Calculated properties

CrTa₇ [Cmmm] was studied in GGA-PBEsol, where its lowest zone-center optical phonon frequency (negative if imaginary) equals 90.07 cm-1.
MoNb₅ [Cmmm] was studied in r²SCAN, where its atomic volume equals 18 A^3/atom.
Within WC, tetragonal AIS is found to have an atomic volume of 24 A^3/atom. Measurements on it find a volume of 24.16 Å³/atom (diffraction).
Al₄CdP₄Se [R3m] was studied in GGA-PBEsol, where its effective mass of electrons equals 0.35 m_e.
Within r²SCAN, Sr2CdO3 [Imm2] (+2.4% biaxial strain in the (001) plane) is found to have a lowest zone-center optical phonon frequency (negative if imaginary) of -26.38 cm-1.
AgIr₂Sc₃ [P4/mmm] was studied in GGA-PBEsol, where its C44 equals 66.76 GPa, its Poisson's ratio (Hill) equals 0.322, its longitudinal sound velocity v_l (polycrystalline) equals 4.531 km/s, its polycrystalline shear wave velocity equals 2.320 km/s and its Debye characteristic temperature from elastic data equals 299.3 K.
Al₄As₂NP [I4̄] was studied in GFN1-xTB (tight binding), where its G_H equals 35.12 GPa, its VRH-averaged elastic modulus E equals 91.00 GPa, its C11 equals 108.7 GPa, its C12 equals 58.09 GPa, its C13 equals 59.32 GPa and its C33 equals 97.83 GPa.
Within GGA-PBEsol, nadorite (ClO₂PbSb) is found to have a formation energy of -1.3 eV atom⁻¹.